DFT results

DFT (PBE) predicts that KAgIn2Se4 (space group I-4, tetragonal) has a length of lattice vector a of 6.813 Å, a c-axis lattice parameter of 11.09 Å, a D_calc of 4.467 g cm⁻³, a mean distance to the closest neighbouring atom of 2.708 Å, a minimum distance from K to its nearest neighbors of 3.145 Å and a distance from K to its farthest first-shell neighbor of 3.145 Å.
DFT (PBEsol) gives TaSiC2 (space group P3m1) a length of lattice vector a of 3.201 Å, a c-axis lattice parameter of 10.94 Å, a D_calc of 7.975 g cm⁻³, a mean distance to the closest neighbouring atom of 1.965 Å, a minimum distance from C to its nearest neighbors of 1.915 Å and a distance from C to its farthest first-shell neighbor of 2.159 Å.
Experiment gives Al2Cu (θ, tetragonal, I4/mcm) at ambient pressure a density of 4.34 g/cm³. DFT (PBEsol) predicts that fluorite-type Al2Cu (at a pressure of 20 GPa) has a length of lattice vector a of 5.460 Å, a D_calc of 4.795 g cm⁻³, a mean distance to the closest neighbouring atom of 2.364 Å, a minimum distance from Cu to its nearest neighbors of 2.364 Å, a distance from Cu to its farthest first-shell neighbor of 2.364 Å and a volumetric change of -13.14 %.
DFT (PBE) gives GeBi2S2Te2 (space group Imm2, orthorhombic) (at a pressure of 3 GPa) a length of lattice vector a of 5.681 Å, a b lattice parameter of 6.036 Å, a c-axis lattice parameter of 11.65 Å, a D_calc of 6.733 g cm⁻³, a mean distance to the closest neighbouring atom of 2.674 Å and a minimum distance from S to its nearest neighbors of 2.318 Å.
DFT (PBEsol) gives MgSnN2 (space group R3m, rhombohedral) (+2% isotropic strain within the (11-20) plane) a length of lattice vector a of 3.446 Å, a c-axis lattice parameter of 17.15 Å, a D_calc of 4.909 g cm⁻³, a mean distance to the closest neighbouring atom of 2.057 Å, a minimum distance from Mg to its nearest neighbors of 2.076 Å and a distance from Mg to its farthest first-shell neighbor of 2.194 Å.
DFT (r2SCAN) gives MgBe4Au3 (space group R3) a length of lattice vector a of 6.427 Å, a c-axis lattice parameter of 8.762 Å, a D_calc of 10.35 g cm⁻³ and a mean distance to the closest neighbouring atom of 2.418 Å.
Measurements on unstrained LiNbO3 (R3c) find a = 5.152, c = 13.834 Å (powder XRD). Measurements on unstrained LiNbO3 (trigonal, R3c) find a density of 4.64 g/cm³ (X-ray density). DFT (LDA) gives ferroelectric LiNbO3 (space group R3c, rhombohedral) (-3% isotropic strain within the (0001) plane) a length of lattice vector a of 4.920 Å, a c-axis lattice parameter of 13.97 Å, a D_calc of 5.032 g cm⁻³, a mean distance to the closest neighbouring atom of 1.887 Å, a minimum distance from Li to its nearest neighbors of 1.939 Å and a distance from Li to its farthest first-shell neighbor of 2.165 Å.
DFT (PBE) gives Lu12Ni6In (space group Im-3, cubic) a length of lattice vector a of 9.463 Å.
DFT (PBEsol) gives PbCdS2O6 (space group Pm, monoclinic) (+1.5% isotropic strain within the (001) plane) a length of lattice vector a of 4.428 Å, a b lattice parameter of 5.315 Å, a c-axis lattice parameter of 6.154 Å, a D_calc of 5.807 g cm⁻³, a mean distance to the closest neighbouring atom of 1.727 Å and a minimum distance from O to its nearest neighbors of 1.532 Å.
DFT (r2SCAN) predicts that Ti2CN (space group R-3m) has a length of lattice vector a of 3.026 Å, a c-axis lattice parameter of 14.88 Å, a D_calc of 5.139 g cm⁻³, a mean distance to the closest neighbouring atom of 2.139 Å, a minimum distance from Ti to its nearest neighbors of 2.135 Å and a distance from Ti to its farthest first-shell neighbor of 2.150 Å.
PBE+U predicts that CdCo2SiO5 (space group P4/nmm, tetragonal) has a length of lattice vector a of 6.675 Å and a c-axis lattice parameter of 4.734 Å.
DFT (PBEsol) gives Li6NbAsO8 (space group P2, monoclinic) (uniaxial [010] strain of +2%) a length of lattice vector a of 4.972 Å, a b lattice parameter of 6.056 Å, a c-axis lattice parameter of 5.043 Å, a D_calc of 3.892 g cm⁻³, a mean distance to the closest neighbouring atom of 1.932 Å and a minimum distance from Li to its nearest neighbors of 1.976 Å.
DFT (PBEsol) gives FeCoSi4 (space group R-3m) (-1.2% biaxial strain in the (0001) plane) a length of lattice vector a of 3.734 Å, a c-axis lattice parameter of 18.75 Å, a D_calc of 4.996 g cm⁻³, a mean distance to the closest neighbouring atom of 2.303 Å, a minimum distance from Si to its nearest neighbors of 2.300 Å and a distance from Si to its farthest first-shell neighbor of 2.323 Å.
PBE+D3(BJ) predicts that ordered MoS1.25Se0.75 (space group P3m1, trigonal) has a length of lattice vector a of 3.195 Å, a c-axis lattice parameter of 24.66 Å, a D_calc of 5.948 g cm⁻³ and a mean distance to the closest neighbouring atom of 2.443 Å.
DFT (PBE) gives TaMoC2 (space group P4/mmm) (-1% uniaxial strain along [110]) a length of lattice vector a of 3.115 Å, a c-axis lattice parameter of 4.432 Å, a D_calc of 11.62 g cm⁻³, a mean distance to the closest neighbouring atom of 2.190 Å, a minimum distance from Ta to its nearest neighbors of 2.190 Å and a distance from Ta to its farthest first-shell neighbor of 2.216 Å.
PBE+U gives Li4Eu7Hg4Ge10 (space group Cmmm) a length of lattice vector a of 7.334 Å, a b lattice parameter of 34.82 Å and a c-axis lattice parameter of 4.637 Å.
DFT (PBE) gives ZrSi3C2Ge2 (space group P3m1) a length of lattice vector a of 3.224 Å, a c-axis lattice parameter of 13.62 Å, a D_calc of 4.669 g cm⁻³ and a mean distance to the closest neighbouring atom of 2.123 Å.
DFT (PBE) gives Cu2OSe (space group P-4m2, tetragonal) (-1.6% isotropic strain within the (001) plane) a length of lattice vector a of 3.200 Å, a c-axis lattice parameter of 5.968 Å, a D_calc of 6.033 g cm⁻³, a mean distance to the closest neighbouring atom of 2.096 Å, a minimum distance from Cu to its nearest neighbors of 1.993 Å and a distance from Cu to its farthest first-shell neighbor of 1.993 Å.
In the lab, Y2Si2O7 (C2/m) shows a = 6.875, b = 8.97, c = 4.721 Å (powder diffraction, on the paper's own axes). In the lab, unstrained Y2Si2O7 (keiviite, monoclinic, thortveitite group, C2/m) shows a density of 4.05 g/cm³. DFT (PBE) predicts that beta-Y2Si2O7 (uniaxial [001] strain of +0.8%) has a length of lattice vector a of 6.902 Å, a b lattice parameter of 9.034 Å, a c-axis lattice parameter of 4.820 Å, a D_calc of 3.909 g cm⁻³, a mean distance to the closest neighbouring atom of 1.757 Å and a minimum distance from O to its nearest neighbors of 1.641 Å.
PBE+D3(BJ) gives WReSSe3 (space group P3m1, trigonal) a length of lattice vector a of 3.259 Å, a c-axis lattice parameter of 12.47 Å, a D_calc of 9.251 g cm⁻³, a mean distance to the closest neighbouring atom of 2.483 Å, a minimum distance from Se to its nearest neighbors of 2.533 Å and a distance from Se to its farthest first-shell neighbor of 2.549 Å.
DFT (PBEsol) predicts that Ga6AlAs6Sb (space group Cm, monoclinic) (-1.6% isotropic strain within the (001) plane) has a length of lattice vector a of 13.26 Å, a b lattice parameter of 4.006 Å, a c-axis lattice parameter of 12.36 Å, a D_calc of 5.169 g cm⁻³, a mean distance to the closest neighbouring atom of 2.457 Å and a minimum distance from Ga to its nearest neighbors of 2.434 Å.
DFT (r2SCAN) gives Zr7P4O8 (space group P-1, triclinic) (uniaxial [010] strain of +0.5%) a length of lattice vector a of 6.473 Å, a b lattice parameter of 6.773 Å, a c-axis lattice parameter of 7.785 Å, a D_calc of 4.809 g cm⁻³, a mean distance to the closest neighbouring atom of 2.202 Å and a minimum distance from P to its nearest neighbors of 2.550 Å.
DFT (PBE) predicts that Sc4In3N7 (space group R3m, rhombohedral) has a length of lattice vector a of 3.265 Å, a c-axis lattice parameter of 55.40 Å, a D_calc of 6.064 g cm⁻³ and a mean distance to the closest neighbouring atom of 2.287 Å.
DFT (PBE) predicts that Ta2Mo2CN3 (space group P4/mmm, tetragonal) (at a pressure of 8 GPa) has a length of lattice vector a of 4.374 Å, a c-axis lattice parameter of 4.336 Å, a D_calc of 12.17 g cm⁻³, a mean distance to the closest neighbouring atom of 2.168 Å and a mean distance between the molybdenum site and the 6 closest atoms of 2.181 Å.